## CsCl-type BaTe, under 6 GPa pressure
HSE06 results
mean atomic volume: 33.0 Å³ per atom
measured: BaTe (Fm-3m) at ambient pressure: volume 42.62 Å³/atom (diffraction)

## In2GeTe (I-42d), -0.8% biaxial strain in the (001) plane
HISS results
mean atomic volume: 31.8 Å³ per atom

## Mg3Y3AuSi2 (P-62m)
r2SCAN results
mean atomic volume: 21.7 Å³ per atom

## AgZn2InO4 (I-42m), -3% uniaxial strain parallel to [110]
PBEsol+U results
mean atomic volume: 12.8 Å³ per atom

## MoCd4 (Im-3m)
LDA results
mean atomic volume: 24.4 Å³ per atom

## GeSe2 (I4/mcm)
HSE06 results
mean atomic volume: 22.2 Å³ per atom

## Ta4ZnC2P (P-6m2)
MACE-MPA-0 (machine-learned potential) results
mean atomic volume: 13.8 Å³ per atom

## Sc2MnRu2Sn (P-3m1)
HSE06 results
mean atomic volume: 16.9 Å³ per atom

## Cs2AgBiCl6 double perovskite
r2SCAN results
mean atomic volume: 31.6 Å³ per atom
measured: volume 31.43 Å³/atom (293 K, diffraction)

## LiInTe2 (P-3m1), +1.5% uniaxial strain parallel to [11-20]
r2SCAN results
mean atomic volume: 27.5 Å³ per atom

## Au8SeF6 (R-3)
r2SCAN results
mean atomic volume: 16.1 Å³ per atom

## Ni4CuAl3 (P4/mmm)
PBEsol results
mean atomic volume: 11.5 Å³ per atom